DFT results

crystal  space group  system  functional  remark  result  experimental value
Pd<sub>3</sub>Ti<sub>2</sub>  Cmcm  (001) surface plane, 4.6 Å thick film  r²SCAN  -  computed E<sub>g</sub> 0.00 eV  -
CuBiSeO  P4/nmm  -  DFT-LDA  -  computed E<sub>g</sub> 0.27 eV  band gap = 0.8 eV (tetragonal ZrCuSiAs type, powder, 300 K, UV-Vis diffuse reflectance)
Ni<sub>4</sub>CoSi<sub>10</sub>  Immm  In-on-Si substitution (next to 2 Co, 2 Ni and 6 Si), x_In = 10%  r2SCAN+rVV10  doubtful: the average over energy may be far from the value at the Fermi level itself, and can even change the other way  density of electronic states g(E) within roughly 0.4 eV on either side of the Fermi level 0.195 states/eV per atom  -
InHg  R-3m  (11-20) surface plane, 5.6 Å thick film  PBE+D3  -  electron work function 4.09 eV  -
Bi<sub>2</sub>Se  P-3m1  -  GGA-PBEsol  -  formation energy from the elements -0.17 eV/atom  -
WMoSeTe3  P21/m  -  r2SCAN+rVV10  doubtful  m<sub>e</sub>* 0.56 m_e  -
Ti<sub>2</sub>ZrHfSr<sub>4</sub>O<sub>12</sub>  Pmm2  -  GGA-PBEsol  -  formation energy from the elements -3.29 eV/atom  -
Ti<sub>2</sub>ZrHf<sub>2</sub>S<sub>10</sub>  C2  -  rev-vdW-DF2  doubtful: the gap is so narrow that the bands may be inverted  m<sub>e</sub>* 0.57 m_e  -
NiMn<sub>5</sub>Co<sub>6</sub>Fe<sub>4</sub>  Fmmm  -  PET-OMat-S (machine-learned potential)  -  atomic volume 11.0 A^3/atom  -
monoclinic ordered InGa0.5Al0.5Se3  Cm, No. 8  -  PBE+D3(BJ)  -  formation energy from the elements -0.55 eV/atom  -
δ′-NbN  -  -  GGA-PBE  -  atomic volume 10.6 A^3/atom  volume = 10.55 Å³/atom (diffraction)
VTaC2  P4/mmm  (110) surface, 10.9 Å film  GGA-PBEsol  -  density of electronic states g(E) within roughly 0.2 eV on either side of the Fermi level 0.553 states/eV per atom  -
MnS<sub>2</sub>  Pa-3  -  GGA-PBEsol  -  atomic volume 13.4 A^3/atom  -
Ga<sub>2</sub>O<sub>3</sub>  -  (100) slab, ~12 Å thick, outermost Ga replaced by Al  GGA-PBEsol  -  CBM depth below vacuum 4.23 eV  -
Au<sub>4</sub>V  I4/m  (110) surface plane, 13.8 Å thick film  GGA-PBEsol  doubtful: it includes the strain energy of another functional's geometry  γ<sub>surf</sub> 1.71 J/m^2  -
CdSb  Pbca  (010) surface plane, 12.2 Å thick film  vdW-DF-cx  -  γ<sub>surf</sub> 0.49 J/m^2  -